DFT results

With PET-MAD-S 1.6+D3(BJ) (machine-learned potential), we obtain for LaAg2O4 (I41/a) (-0.75% biaxial strain in the (001) plane) an atomic volume of 13 Å³ per atom.
Calculations on MnMoO4 (C2/c) with rVV10 (remark: not the ground state) yield an atomic volume of 12 Å³ per atom. Experiment gives MnMoO4 (C2/m) a volume of 14.23 Å³/atom (diffraction).
With LDA, we obtain for ordered In0.2Ga0.6Al0.2Sb (Cm) (+3% uniaxial strain along [1-100]) an atomic volume of 30 Å³ per atom.
Calculations on FeBi2O6 (Pnnm) (at 20 GPa) with r2SCAN yield an atomic volume of 12 Å³ per atom.